First-principles data

| Compound | Symmetry | System | Theory | Remark | Result | measured |
|---|---|---|---|---|---|---|
| In₂AlAs₃ | Imm2 | - | hybrid DFT (HSE06) | - | computed min. direct gap 1.098 eV | - |
| RhCu₂In | Cmmm | - | DFT (PBEsol) | - | average volume per atom 14 Å^3/atom | - |
| K₃Sb | P6₃/mmc | - | BEEF-vdW | - | average volume per atom 46 Å^3/atom | volume 42.02 Å³/atom (diffraction) |
| Fe3CoPt2 | P4/mmm | - | HISS | doubtful: it relaxed to a cell whose proportions differ from the given one's by over 8% | average volume per atom 14 Å^3/atom | - |
| WAl3 | P4/mmm | - | WC | - | average volume per atom 16 Å^3/atom | - |
| Mn3FeAl4 | P4/mmm | -1.5% biaxial strain in the (110) plane | PBEsol+DMFT | - | long-time d-shell moment in the paramagnet (maximum over sites) 2.044 μB; largest instantaneous d-shell moment m_inst 2.606 μB | - |
| SrLaKSSe2 | Cmcm | - | SOGGA | doubtful: it includes the strain energy of another functional's geometry | heat of formation -1.6 eV atom⁻¹ | - |
| Sn₂Si₂Ge | Cm | - | DFT (r2SCAN) | doubtful: the gap is so narrow that the bands may be inverted | effective mass of electrons 0.14 m_e | - |
| Li₂Mg₂SbBi | P4mm | - | DFT (PBEsol) | - | average volume per atom 24 Å^3/atom | - |
| W₂SO₅ | P4mm | - | hybrid DFT (HSE06) | - | heat of formation -1.8 eV atom⁻¹ | - |
| In₂Ga₂STeSe₂ | Pm | - | MGGAC | - | effective mass of electrons 0.31 m_e | - |
| SrClBr | P2₁/m | - | OFR2 | - | average volume per atom 31 Å^3/atom | - |
| BaMg₂S₃ | P-3m1 | - | HLE17 | - | directional harmonic mean hole mass ⟨1/mh*⟩⁻¹ 0.646 m_e | - |
| Sc₂GaN₃ | I4/mmm | under biaxial strain of +1% in the (001) plane | ωB97X | - | computed band-gap energy 6.3 eV | - |
| CdZn₃Se₄ | Pmm2 | - | DFT (LDA) | - | average volume per atom 23 Å^3/atom | - |
| cubic Cs₂NaAlF₆ | Fm-3m | biaxially strained by +2% in the (001) plane, cell otherwise fixed | DD-r2SCANH | - | computed band-gap energy 12.3 eV | - |
| MgY₂N | P6₃/mmc | - | DFT (r2SCAN) | - | density 4.048 g/cm^3; avg. NN distance rNN 2.687 Å; lattice constant a 3.494 Å; c 16.77 Å; ⟨d⟩ from the Y site to its 3 NNs 2.418 Å | - |
| CsScCdBr₆ | P312 | - | DFT (LDA) | - | heat of formation -1.7 eV atom⁻¹ | - |
| TaAuAg | P4/nmm | - | DFT (r2SCAN) | - | 300 K lattice-scattering resistivity in the basal plane 8.267 μΩ·cm; phonon-limited resistivity along the c axis at 300 K 25.74 μΩ·cm; dimensionless electron–phonon coupling λel-ph 0.317; mean free path of electrons at 300 K 15.05 nm | - |
| Ba₄BiTeSBr | I-4m2 | - | DFT (r2SCAN) | - | density 5.070 g/cm^3; avg. NN distance rNN 3.337 Å; lattice constant a 6.893 Å; c 13.76 Å; ⟨d⟩ from the Ba site to its 6 NNs 3.447 Å | - |
| AlB2-type ZrB2 | P6/mmm | +0.5% biaxial strain in the (10-10) plane | MS1 | - | N(E) within ~0.2 eV of EF 0.101 states/eV per atom; ΔE vs. the undeformed cell 0.875 meV per atom; half-trace of the in-plane stress tensor (compression negative) 2.948 GPa | - |
| PdInAgCu | P4mm | - | hybrid DFT (HSE06) | - | heat of formation -0.2 eV atom⁻¹ | - |
| Ga₃AlAs₂Bi₂ | P3m1 | - | DFT (LDA) | doubtful: it includes the strain energy of another functional's geometry | heat of formation -0.1 eV atom⁻¹ | - |
| CdZn₂Se₂Te | P3m1 | - | DFT (r2SCAN) | - | heat of formation -0.7 eV atom⁻¹ | - |